Calculations on a neutral missing oxygen atom in Cd3O5Si (space group P4/nmm) with r2SCAN with the RPA's correction yield an energy of a vacancy of O with the RPA's correction of 3.11 eV.
With r2SCAN+rVV10, we obtain for pyrochlore NbO3Tl a shear modulus of 82 GPa and a Young's modulus of 207 GPa.
Calculations on the (110) surface of Ho2Pt (space group I4/mcm) with r²SCAN yield a surface energy of 1.18 J/m².
Calculations on Nb6O16Sr (space group Amm2) with r²SCAN yield a density of 5.04 g/cm³, an energy above competing phases of 19 meV/atom and a cohesive energy of 6.70 eV/atom.
Calculations on Br2Cl36FHK8PbSn7Sr8 (space group P1) with r²SCAN yield a calculated band gap of 3.42 eV.
Calculations on Co2Sn3Te3 (space group R-3) with r2SCAN+rVV10 yield a shear modulus of 58 GPa and a Young's modulus of 141 GPa.
Calculations on MgIn2Ti(BO3)4 (space group R-3) with HSE yield an energy of formation of -2.43 eV per atom.
With r²SCAN, we obtain for Li7NbO6(0001) surface (space group R3) a surface energy of 0.63 J/m².
With r²SCAN, we obtain for AuLi59Nb12O60 (space group P2/m) a density of 3.45 g/cm³, an energy above competing phases of 26 meV/atom and a cohesive energy of 5.01 eV/atom.
Calculations on B6Ca (space group Pm-3m) with r²SCAN yield a volume of 10.1 Å³ per atom. Experiment gives it a volume of 10.21 Å³/atom (diffraction).
With r²SCAN, we obtain for LuO3Sc (space group Pnma) an energy of formation of -3.82 eV per atom.
Calculations on Ag2F18Hg2Pd (space group P-3) with HSEsol yield an energy of formation of -0.98 eV per atom.